Calculated properties

compound, symmetry, experiment, method, remark, net magnetisation per formula unit [μ_B], largest site-resolved magnetic moment [μ_B]
CoF2 (cobalt fluoride), "P4_2/mnm, No. 136", "ordered moment 2.57 μB (rutile, powder, for Co, neutron diffraction)", r²SCAN+rVV10//rev-vdW-DF2, open d shells are described poorly without a U; only collinear orders in a small cell were searched, 0.00, 2.71
MoOCl3 (molybdenum oxytrichloride), "P2_1/c, No. 14", -, RPBE//rev-vdW-DF2, has imaginary modes; open d shells are described poorly without a U; only collinear orders in a small cell were searched, 0.00, 0.80